1. MgV4O10 (space group P21): r2SCAN+U total magnetic moment per atom 0.00 μB/atom
2. Cu₃AsSe₂S₂ (space group C2): r²SCAN (remark: the crystal is unstable) decomposition energy for Se(s) loss -0.33 eV per Se atom
3. CrTi₃S₆ (space group R3̄): PBEsol+DMFT at 600 K with a fixed double counting share of the density of states projected onto magnetic ions at the poorer gap edge in dynamical mean-field theory (0 if there is no gap or a wide band sets it) 0.00 %
4. CuGaSnS₄ (space group Imma): the RPA on formation and cohesion (on r2SCAN's orbitals) cohesive energy in the random-phase approximation 3.50 eV per atom
5. Ti6Ga2C (space group P4/mmm): GGA-PBEsol crystallographic density Dx 5.49 g/cc, formation energy with respect to competing phases 40 meV atom⁻¹, total DOS at the Fermi energy 1.01 per eV per atom
6. NaLi₂BP₂O₈ (space group P1̄): HSE calculated minimum vertical gap between the valence and conduction bands 8.02 eV
7. Ag3GeTe4 (space group I-42m): r2SCAN+rVV10 modulus of rigidity 9 GPa, Young's modulus 26 GPa
8. WZ indium(III) phosphide: r²SCAN ΔE (rock salt − this phase) 272 meV atom⁻¹
9. Sc2FeRu2Rh3B2 (space group Pbam): r²SCAN maximum magnetic moment on an individual atom 3.32 Bohr magnetons, saturation magnetization 0.00 T, abs(P(EF)) 0.00 %, energy advantage of parallel spin alignment over the best alternative arrangement -9.1 meV per magnetic atom; vs measured: Sc2FeRu2Rh3B2 (phase not stated): saturation moment per atom 0.3 μB (4 K, at 2 T)
10. CaFe2O4-type strontium yttrium oxide: HSEsol volume per atom 14.2 Å³ per atom; vs measured: volume 14.58 Å³/atom (diffraction)
11. YScSi₂O₇ (space group P2/c): r²SCAN total magnetic moment per atom 0.00 μB/atom
12. lithium metaborate (LiBO₂) (space group P2₁/c): diffusion Monte Carlo on cohesion (with LDA's fixed nodes) DMC atomization energy per atom 5.90 eV per atom
13. K6MnS4 (space group P63mc): r²SCAN crystallographic density Dx 2.15 g/cc, formation energy with respect to competing phases -13 meV atom⁻¹, cohesive energy per atom 3.15 eV per atom
14. Zn₂Mn₃O₈ (space group P6₃mc): HSE calculated minimum vertical gap between the valence and conduction bands 3.21 eV, crystallographic density Dx 5.32 g/cc, formation energy with respect to competing phases 16 meV atom⁻¹; vs measured: Zn2Mn3O8 (ordered spinel): density 5.06 g/cm³ (X-ray density)
15. Fe₃Ir₅ (space group Cmmm): r²SCAN bulk modulus K 276 GPa
16. rocksalt thallium(I) iodide: HSE calculated band gap 2.75 eV; vs measured: TlI (Cmcm): band gap 2.79 eV
17. magnesium tetraboride (MgB₄) (space group Pnma): r²SCAN volume per atom 8.9 Å³ per atom; vs measured: volume 9.04 Å³/atom (diffraction)
18. La₂TiN₃(110) surface (space group Cmcm): r²SCAN (remark: perhaps lowered by a distortion) surface energy γ 0.91 J m-2
19. cesium tetrathiomolybdate (Cs₂MoS₄) (space group Pnma), (001) surface: r2SCAN+rVV10 surface energy γ 0.20 J m-2
20. Ba3S4I2 (space group C2/c): HSE calculated band gap 3.25 eV
21. NiSc₂IrO₆ (space group P2₁/c): r2SCAN+U total magnetic moment per atom 0.10 μB/atom
22. magnesium iron hexahydride (Mg₂FeH₆) (space group Fm3̄m): r²SCAN volume per atom 7.1 Å³ per atom; vs measured: volume 7.38 Å³/atom (diffraction)
23. silver tetrathiophosphate (Ag₃PS₄) (space group Pmn2₁): HSE ΔEf -0.28 eV per atom
24. PdTe₅ (space group P3̄m1): derived from r2SCAN and from the RPA on formation and cohesion (on r2SCAN's orbitals) RPA correction to the DFT formation energy 0.01 eV per atom